DFT results

At the DFT (r2SCAN) level, AlCuLa$_{2}$O$_{6}$ (Pmna, no. 53) shows a volume of 11.2 Å³ per atom.
According to DFT (r2SCAN), Zr$_{3}$O$_{3}$N$_{2}$ (C2/c, no. 15) has a volume of 12.7 Å³ per atom.
According to r2SCAN+rVV10, Be$_{5}$Sb$_{2}$Te$_{4}$ (I4$_{1}$/amd, no. 141) has a volume of 23.4 Å³ per atom.
At the r2SCAN+U level, Ti$_{2}$Ni$_{2}$K$_{2}$O$_{7}$ (P$\bar{3}$1m, no. 162) shows a volume of 12.7 Å³ per atom.
At the DFT (r2SCAN) level, La$_{5}$Ge$_{3}$ (C2/m, no. 12) shows a volume of 30.5 Å³ per atom.
At the DFT (r2SCAN) level, Nb$_{2}$BaO$_{6}$ (C2/m, no. 12) shows a volume of 15.7 Å³ per atom. In the lab, Nb2BaO6 (P21/c) shows a volume of 13.86 Å³/atom (diffraction).
At the DFT (r2SCAN) level, Hf2Zr2NbC4N (R-3m) shows a volume of 12.2 Å³ per atom.
According to DFT (r2SCAN), Bi$_{15}$Co$_{13}$Zr$_{15}$ (Imm2, no. 44) has a volume of 20.5 Å³ per atom.
According to r2SCAN+rVV10, SnGdI$_{8}$O$_{23}$F (P1, no. 1) has a volume of 16.1 Å³ per atom.
At the hybrid DFT (HSE06) level, Ge$_{3}$Te$_{2}$O$_{12}$ (R$\bar{3}$, no. 148) shows a volume of 10.2 Å³ per atom.
According to DFT (r2SCAN), Nb$_{3}$Al$_{4}$O$_{14}$ (P$\bar{1}$, no. 2) has a volume of 10.0 Å³ per atom.
According to DFT (r2SCAN), MoHf$_{2}$Ba$_{4}$O$_{10}$ (I4/mmm, no. 139) (no spin) has a volume of 15.0 Å³ per atom.
At the DFT (r2SCAN) level, KNH$_{2}$ (P2$_{1}$/m, no. 11) shows a volume of 13.1 Å³ per atom. In experiments on KNH2 (P21/m), the volume is 13.86 Å³/atom (diffraction).
According to r2SCAN+rVV10, Sn$_{3}$ZnMoBa$_{12}$P$_{11}$ (P1, no. 1) has a volume of 31.2 Å³ per atom.
At the r2SCAN+rVV10 level, Y2CdSe4 (Cmc21) shows a volume of 25.3 Å³ per atom.
According to DFT (r2SCAN), HfBa$_{2}$O$_{4}$ (I4/mmm, no. 139) has a volume of 16.7 Å³ per atom.